{"compound": "Ti2HfC2N", "space_group": "I4mm", "method": "DFT-r2SCAN", "V/N [A^3/atom]": 10.8}
{"compound": "CuAl2-type In2Ag", "method": "DFT-r2SCAN", "V/N [A^3/atom]": 22.4, "experimental value": "volume 22.17 Å³/atom (diffraction)"}
{"compound": "YbAgBi", "space_group": "P63mc", "method": "DFT-PBEsol", "V/N [A^3/atom]": 25.0}
{"compound": "AuBa3", "space_group": "R-3m", "method": "DFT-r2SCAN", "V/N [A^3/atom]": 55.1}
{"compound": "silver thioarsenate", "space_group": "Pmn21", "method": "PET-OMat-S (machine-learned potential)", "V/N [A^3/atom]": 23.2, "experimental value": "volume 22.33 Å³/atom (diffraction)"}
{"compound": "Ag5Al", "space_group": "P-3m1", "method": "DFT-PBEsol", "V/N [A^3/atom]": 16.5}
{"compound": "Cd4PtPdY3", "space_group": "Cm", "method": "PET-OMAD-S (machine-learned potential)", "V/N [A^3/atom]": 22.1}
{"compound": "GaCoMo", "space_group": "F-43m", "method": "DFT-PBEsol", "V/N [A^3/atom]": 14.3}
{"compound": "IrKS2", "space_group": "R3m", "method": "SevenNet-l3i5 (machine-learned potential)", "V/N [A^3/atom]": 20.8}
{"compound": "SnGaAg2Sr", "space_group": "Imm2", "method": "DFT-r2SCAN", "V/N [A^3/atom]": 23.5}
{"compound": "Y2Mg", "space_group": "Cmcm", "method": "r2SCAN+D3(BJ)-ATM", "V/N [A^3/atom]": 29.0}
{"compound": "Al5Si", "space_group": "P-62m", "method": "MACE-MPA-0 (machine-learned potential)", "V/N [A^3/atom]": 15.9}